First-principles data

compound, space group, case, method, result, lab value
Hf2WPd, Cmmm, -, HSE06, density of states within about 0.4 eV of the Fermi energy 0.549 states/eV per atom, -
MgTlF3 fluoroperovskite, -, P = 8 GPa, PBEsol, static dielectric constant 13.2, -
Rb3NaH4Po4, Imm2, -, PET-MAD-S 1.6 (machine-learned potential), mean atomic volume 32.2 Å^3/atom, -
ZrTaSnS6, P3m1, in the ZrTaSnSe6 lattice, vdW-DF-cx, density of states within about 0.2 eV of the Fermi energy 0.340 states/eV per atom, -
CdHgZn2Se4, P-42m, -, LDA, formation energy from the elements -0.51 eV/atom, -
Pd3Zn, Pm-3m, -, HSE06, lowest optical phonon frequency at Γ (imaginary shown as negative) 131.5 cm^-1, -
MgWN2, P63mc, -, PET-OMat-S (machine-learned potential), lowest optical phonon frequency at Γ (imaginary shown as negative) -69.44 cm^-1, -
Fe3Ir4Ga, P4/mmm, -, PBEsol, C13 222.4 GPa; C33 286.5 GPa; C44 146.7 GPa; highest spin magnetic moment among all atomic sites 3.121 μB; isotropic Poisson ratio (VRH) 0.357; polycrystalline longitudinal elastic wave velocity vl 4.654 km/s, -
KNa2VO4, I-42m, P = 7.5 GPa, PET-MAD-S 1.6 (machine-learned potential), mean atomic volume 13.1 Å^3/atom, -
CuGaGe2O6, R3, in the CuGaSn2O6 lattice, PBEsol, calculated VBM–CBM gap 0.00 eV, -
La3InC, Pm-3m, -, HSE06, mean atomic volume 29.1 Å^3/atom, -
PtNi3O6, R3, -, TM, net spin moment 0.00 μ_B/atom, -
Pd4AgAl5, P4/mmm, -, r2SCAN, room-temperature resistivity 8.8 μΩ cm, -
HfTaN, P4/nmm, -, HSEsol, density of states within about 0.4 eV of the Fermi energy 0.333 states/eV per atom, -
CuAl2-type Ta2Ni, I4/mcm, +1% biaxial strain in the (100) plane, PBEsol, mean atomic volume 15.4 Å^3/atom, unstrained Ta2Ni (I4/mcm): volume 15.69 Å³/atom (diffraction)
Au3Al, R-3m, -, r²SCAN+SOC, density of states within about 0.2 eV of the Fermi energy 0.266 states/eV per atom, -
Mg3ZnO4, Imm2, P = 8 GPa, HSE06+BSE, refractive index n at 589 nm with electron-hole interaction 1.810, -
K2TiRuO6, Fm-3m, -, HSE06, density of states within about 0.2 eV of the Fermi energy 0.372 states/eV per atom; GH 115.9 GPa; Young's modulus (Voigt–Reuss–Hill average) 288.7 GPa; C11 368.5 GPa; C12 99.43 GPa; C44 104.9 GPa, -
LaSeF, R-3m, -, r2SCAN, reciprocal of the direction-averaged inverse hole effective mass 0.768 m_e, -
MgCu2ZnGa2, P-3m1, -, LDA, density of states within about 0.2 eV of the Fermi energy 0.257 states/eV per atom, -
ZrMoN, P4/nmm, "+1% strain along [110], no Poisson relaxation", SCAN, density of states within about 0.2 eV of the Fermi energy 0.395 states/eV per atom, -
antifluorite K2Te, -, -, HSE06, lattice parameter a 8.197 Å; density ρ 2.482 g/cm3; mean distance to the closest neighbouring atom 3.549 Å; minimum first-shell distance around K 3.549 Å; maximum distance from K to its first-shell neighbors 3.549 Å, "a = 8.168 Å (antifluorite), density 2.52 g/cm³ (fluorite, pycnometric)"
HfZrS4, P2/m, -1% [010] uniaxial strain, r²SCAN+rVV10, "strain energy 1.009 meV/atom; σ (uniaxial, tension positive) -1.425 GPa", -
SnGeSi, P3m1, under biaxial strain of +1% in the (0001) plane, GFN1-xTB (tight binding), lowest optical phonon frequency at Γ (imaginary shown as negative) 31.16 cm^-1, -